DFT results

NbSnPtTe6 (R3), +1% biaxial strain in the (0001) plane; r²SCAN+rVV10 (remark: doubtful); density of states within about 0.2 eV of the Fermi energy: 0.437 states/eV per atom
SnAuAg2 (P3m1), on the lattice of Ag2CuSn; r²SCAN; mean nearest-neighbour (NN) spacing: 2.795 Å; mean Au-site bond distance (CN = 12): 2.951 Å
LaMnSbO6 (P312), -1% biaxial strain in the (0001) plane; rVV10+U; maximum site-projected spin moment: 2.895 μ_B; energy relative to the unstrained structure: 2.228 meV/atom; ⟨σ∥⟩ (tension positive): -2.619 GPa
PdTaTe4 (Cm), +1% biaxial strain in the (100) plane, other dimensions held; r²SCAN+rVV10; density of states within about 0.2 eV of the Fermi energy: 0.548 states/eV per atom; energy relative to the unstrained structure: 1.971 meV/atom; ⟨σ∥⟩ (tension positive): 1.164 GPa
Al4Ga4P5As3 (Pmm2); r²SCAN; a-axis lattice constant: 3.918 Å; unit cell dimension b: 7.837 Å; lattice parameter c: 11.07 Å; ρ_calc: 3.744 g/cm^3; mean nearest-neighbour (NN) spacing: 2.384 Å
H4MnAs3NS6 (R3), +2.25% biaxial strain in the (0001) plane; TASK; net magnetization: 0.33 μB per atom
SnAg2Rb2Se4 (C222); r²SCAN; calculated energy gap: 1.13 eV
NaLuTe2 (R-3m); r²SCAN; calculated energy gap: 1.61 eV
RaAs2O6 (P-31m); PBEsol; lowest q = 0 optical phonon frequency ν_opt (minus sign if imaginary): 82.18 1/cm
Bi2TeO6 (Cmce), +2% uniaxial strain along [010], other dimensions held; r²SCAN; energy relative to the unstrained structure: 1.927 meV/atom; axial stress under uniaxial loading (tensile positive): 2.847 GPa
AgSr5 (P4/mmm), -1% biaxial strain in the (100) plane; HSE06; calculated energy gap: 0.00 eV
Zn4Ru2La3 (C2/m); LDA; density of states within about 0.2 eV of the Fermi energy: 0.580 states/eV per atom
Al2Cr3NbC2 (P3m1), -3% biaxial strain in the (0001) plane, other dimensions held; r²SCAN; energy relative to the unstrained structure: 33.15 meV/atom; ⟨σ∥⟩ (tension positive): -15.98 GPa
Co2N (Pnnm); r²SCAN; average volume per atom: 8.9 Å³ per atom; vs measured: volume 9.52 Å³/atom (diffraction)
HfSe2 (P63/mmc); rev-vdW-DF2; density of states within about 0.2 eV of the Fermi energy: 0.177 states/eV per atom; G_VRH: 17.54 GPa; polycrystalline Young's modulus (Hill): 45.47 GPa; relative energy E_rel (reference: Pnma structure): -22.91 meV/atom; ν_VRH: 0.296
RhBaO6I (P312); LDA; electron effective mass: 1.17 m_e
Ni5SnAs2 (Immm); MACE-MPA-0 (machine-learned potential) (remark: without LO-TO splitting); highest optical phonon frequency at Γ: 239 1/cm
HfRb4S4 (I-42m), at 4 GPa; HSE06; average volume per atom: 33.4 Å³ per atom
CdMgSTe (Amm2); r²SCAN (remark: doubtful: it relaxed to a cell whose proportions differ from the given one's by over 8%); calculated energy gap: 0.00 eV
CsTlZn2P2 (P-3m1); PBEsol (remark: doubtful); orientationally averaged electronic relative permittivity εr,∞: 12.51; static refractive index n(0) averaged over directions: 3.537
C6H22N2O6P2 (P21/c); rVV10; electron effective mass: 1.42 m_e
MoNiAg2Al6 (Amm2), at 3 GPa; HSE06; density of states within about 0.2 eV of the Fermi energy: 0.187 states/eV per atom
SbNO (I212121); HSE06; longest N bond length in the first coordination shell: 1.917 Å
Sn2V (P6422); BEEF-vdW; density of states within about 0.2 eV of the Fermi energy: 0.650 states/eV per atom; spin polarisation of the electronic states near the Fermi level: 14.37 %; maximum site-projected spin moment: 0.915 μ_B